Calculated properties

Crystal & Symmetry & System & Method & Remark & Result & expt. \\
\hline
monoclinic AlSb$_3$S$_2$Se$_4$ & Cm & - & HSE06 & - & computed direct gap E$_g$,dir 1.999 eV & - \\
orthorhombic Ba$_2$CuO$_3$ & Immm & - & MACE-MPA-0 (machine-learned potential) & without LO-TO splitting & highest optical phonon frequency at Γ 440 cm-1 & - \\
rhombohedral Sn$_2$BiNbO$_6$ & R3 & - & r2SCAN & doubtful: it includes the strain energy of another functional's geometry & heat of formation -1.77 eV/atom & - \\
RbNbF3 & Pm-3m & on the lattice of RbVF3 & HSE06 & doubtful: the cells may be in different spin or electronic states, so their differences needn't come from the stated change & ω$_{max}$(Γ) of the simulation cell 563.9 cm-1 & - \\
orthorhombic ZrRhPtAu & Pmmm & - & optB86b-vdW & - & heat of formation -0.81 eV/atom & - \\
orthorhombic CsMgAgSe$_2$ & Cmme & on the lattice of CsMgAgS2 & r2SCAN+D3(BJ) & without LO-TO splitting & highest optical phonon frequency at Γ 375 cm-1 & - \\
tetragonal Ir$_3$Li & P4/mmm & - & MN12-SX & - & Fermi velocity averaged over the Fermi surface 6.243 10⁵ m/s & - \\
tetragonal RbIr$_2$As$_2$ & I4/mmm & - & r2SCAN & - & cell length a 4.026 Å; cell length c 14.03 Å; ρ 9.049 g/cc; average nearest-neighbor distance ⟨d$_{NN}$⟩ 2.665 Å; Ir–neighbour distance averaged over the 4 closest atoms 2.443 Å & - \\
monoclinic ZnTeO$_4$ & P2/c & - & LDA+U & - & electron band mass 0.23 m_e & - \\
tetragonal Ba$_2$N & P4/nmm & on the lattice of Ba2O & r2SCAN & - & wavenumber of the lowest-lying optical phonon at the Brillouin zone centre (negative if imaginary) 16.97 cm-1 & - \\
tetragonal ordered GaP$_{0.75}$Sb$_{0.25}$ & I-42m & - & PET-OMat-S (machine-learned potential) & - & average κ$_L$ at 300 K 27.66 W/m·K; lattice thermal conductivity perpendicular to the c axis at 300 K 29.28 W/m·K; κ$_L$ along the c axis at 300 K 24.43 W/m·K; mean phonon thermal conductivity κ$_{ph}$ at 300 K, excluding phonon-isotope scattering 28.96 W/m·K & - \\
orthorhombic V$_5$Pd & Cmmm & at 4.5 GPa & HSE06 & - & volume per atom 13.0 A^3/atom & - \\
tetragonal ordered Mg$_{0.5}$Zn$_{0.5}$KHF$_2$ & I4/mmm & - & PBEsol & - & heat of formation -2.05 eV/atom & - \\
monoclinic ordered CuAlS$_{1.5}$Te$_{0.5}$ & C2 & +2.25% biaxial strain in the (100) plane, other dimensions held & MVS & - & computed band gap E$_g$ 1.82 eV & - \\
cubic Cu$_2$In & Fd-3m & - & r2SCAN+SOC & - & heat of formation -0.03 eV/atom & Cu2In (η, P63/mmc): formation enthalpy -0.0829 eV/atom \\
tetragonal InAl$_2$N$_3$ & I-4m2 & +3% uniaxial strain along [110] & r2SCAN & - & computed band gap E$_g$ 2.12 eV & - \\
monoclinic C$_2$Br$_4$S$_2$ & P2$_1$/c & on the lattice of C2Cl4S2 & ωB97X & - & computed direct gap E$_g$,dir 8.616 eV & - \\
trigonal Rb$_2$NaRhH$_6$ & P-3m1 & - & BLYP & - & heat of formation -0.35 eV/atom & - \\
β-As2Te3 & R-3m & -0.8% biaxial strain in the (0001) plane & PET-OMAD-S+D3(BJ) (machine-learned potential) & without LO-TO splitting & highest optical phonon frequency at Γ 199 cm-1 & unstrained As2Te3 (R-3m): highest zone-centre phonon 198.3 cm⁻¹ (powder, 295 K, Raman scattering) \\
tetragonal CaSnS$_2$ & P4/mmm & - & PBEsol & without LO-TO splitting & highest optical phonon frequency at Γ 229 cm-1 & - \\
trigonal In$_3$GaAl$_2$N$_6$ & P3m1 & - & PBEsol & - & bulk modulus 160 GPa & - \\
La4O & Pm-3m & - & LDA & - & computed band gap E$_g$ 0.00 eV & - \\
monoclinic ordered Sc$_{0.375}$In$_{0.375}$Ga$_{0.25}$N & P2/m & +2.4% biaxial strain in the (010) plane & r2SCAN & - & volume per atom 11.8 A^3/atom & - \\
rhombohedral Al$_2$B$_3$P$_4$N & R3m & - & r2SCAN+SOC & - & volume per atom 13.9 A^3/atom & - \\